formula; symmetry; case; method; remark; result; observed
Mo2SSe3; P3m1; -; HSE06; -; "calculated largest spacing between adjacent energy levels near the Fermi level 1.184 eV; calculated energy of the lowest unoccupied state relative to the highest occupied state 1.184 eV"; -
PtPdSe₂S₂; P1̄; Pt(Se)× center (next to 2 Pd and 1 Se), vs. pure elements, 24 atoms/cell; TPSS; doubtful: it includes the strain energy of another functional's geometry; formation energy E_f 1.59 eV; -
Li₂MgTl; Fm3̄m; -; PBEsol; -; "average DOS within approximately ±0.2 eV of the Fermi level 0.304 states/eV per atom; mean Fermi velocity ⟨vF⟩ 10.16 10⁵ m/s"; -
Ag₄TiS₄; I4̄2m; (100) surface plane, 11.8 Å thick; HSE03; -; calculated band gap Eg 1.52 eV; -
Al₂PAs; R3m; -; SevenNet-0 (machine-learned potential); -; formation energy per atom -0.57 eV per atom; -
SnGeS4; I41/a; -; PET-OMat-S+D3(BJ) (machine-learned potential); -; "isotropic shear modulus μ (Hill approximation) 17.41 GPa; VRH-averaged elastic modulus E 44.50 GPa; highest Γ-point phonon frequency of the simulation cell 423.3 1/cm; alloy formation enthalpy from the P42/nmc parent compounds GeS₂ and SnS₂ -1.183 meV/atom; Hill-averaged Poisson ratio 0.278"; -
delafossite AgAlO2; R-3m; (11-20) surface, 5.8 Å film; PBE; -; E_vac − E_CBM 3.87 eV; -
BiSb5Te9; Cm; sheet, 2 layers; PBE+D3(BJ); -; calculated band gap Eg 0.40 eV; -
MnFeGe2; P21; (001) surface, 4.7 Å film; PET-OMat-S (machine-learned potential); -; surface energy γ 1.04 J/m²; -
CsAgF₃ perovskite; I4/mcm; O(F) center (5-fold site), 8.33% O-doped; PBE; -; average DOS within approximately ±0.4 eV of the Fermi level 0.387 states/eV per atom; -
TiW₄; C2/m; (100) surface plane, 12.8 Å thick; MACE-MPA-0 (machine-learned potential); -; surface energy γ 3.67 J/m²; -
Ti₃MoSi₂C₆; C2; (100) surface plane, 4.8 Å thick; r²SCAN; -; surface energy γ 1.64 J/m²; -
AlB2-type tantalum diboride; P6/mmm; (112̄0) surface plane, 9.3 Å thick; rev-vdW-DF2; doubtful: it includes the strain energy of another functional's geometry; surface energy γ 2.67 J/m²; -
L12 AuCu₃; -; V(Cu)× center, 32-atom simulation cell; PBEsol; -; average DOS within approximately ±0.4 eV of the Fermi level 0.288 states/eV per atom; -
Cu₂AlGaO₄; P3̄m1; Cu(Al)× center, vs. pure elements, 32 atoms/cell; PBE; -; formation energy E_f 6.19 eV; -
MoSSe; -; neutral Mo-on-Se antisite in a sheet, 36-atom cell; PBEsol; doubtful; E_vac − E_CBM 5.09 eV; -
Hf₂ZrS₄Te₂; C2/m; free-standing 2D crystal, 1-layer-thick film; r²SCAN; -; hole effective mass (harmonic mean over directions) 0.249 m_e; -
MgZnSn₂O₆; R3; V(Sn)× center (site 1 of 2), 40-atom simulation cell; r²SCAN; -; "net spin magnetization integrated over the cell 4 μB; maximum local spin moment 0.641 μB"; -
Sn3PtSe8; P2/m; neutral Li interstitial, 24-atom cell; r2SCAN+D3(BJ); -; largest displacement magnitude among host-lattice atoms 0.165 Å; -
BaSrHfZrO₆; I4̄; (100) surface plane, 8.8 Å thick; PBEsol; -; ionization potential 5.77 eV; -
Mg4TeSe3; P-43m; -; r²SCAN; -; a 6.068 Å; -
Ge₃Si; P3m1; Al(Si) center (site 1 of 2), 1/8 substitution; PBE; -; "a 4.017 Å; c-axis length 13.22 Å; average bond length at the dopant site (4 nearest neighbors) 2.469 Å; relative change in volume per atom 0.679 %"; -
BiSbTe₃; C2/m; -; PET-OMAD-S+D3(BJ) (machine-learned potential); -; average volume per atom 30.6 Å3/atom; -
B1 hafnium nitride; -; (110) surface plane, 12.8 Å thick; PBE; -; average DOS within approximately ±0.2 eV of the Fermi level 0.491 states/eV per atom; -
Cd₃Hg₂Se₂Te₃; R3m; -; PBEsol; -; "isotropic shear modulus μ (Hill approximation) 13.78 GPa; VRH-averaged elastic modulus E 37.48 GPa; elastic tensor component C11 67.75 GPa; elastic tensor component C12 36.15 GPa; elastic tensor component C13 30.88 GPa"; -
CuPt-type InGaAs₂; -; (112̄0) surface plane, 8.4 Å thick; PBE+D3(BJ); -; ionization potential 4.94 eV; -
TaW₃S₈; Pmm2; Nb(W) center (site 3 of 3), 1/6 substitution; rev-vdW-DF2; -; average DOS within approximately ±0.4 eV of the Fermi level 0.407 states/eV per atom; -
Sn₂ZrTiO₆; P4mm; -; HSE03; -; calculated band gap Eg 2.39 eV; -
Co₃Ni₂Si₁₀; C2/m; (100) surface plane, 11.0 Å thick; LDA; doubtful: it includes the strain energy of another functional's geometry; surface energy γ 2.09 J/m²; -
rhombohedral bismuth telluride; -; -; r2SCAN+D3(BJ); -; average volume per atom 34.9 Å3/atom; volume = 33.87 Å³/atom (diffraction)
PbCdHgSeTe2; Cm; -; PET-MAD-S 1.6 (machine-learned potential); doubtful: the cell and its end members may not have kept one structure; alloy formation enthalpy from the Cm parent compounds PbCd₂SeTe₂ and PbHg₂SeTe₂ 2.084 meV/atom; -
Janus PtSSe; -; free-standing 2D crystal, 2L; PBE+D3(BJ); -; "mean nearest-neighbor separation 2.445 Å; thickness excluding van der Waals radii 7.410 Å; mean interlayer d-spacing 4.864 Å"; -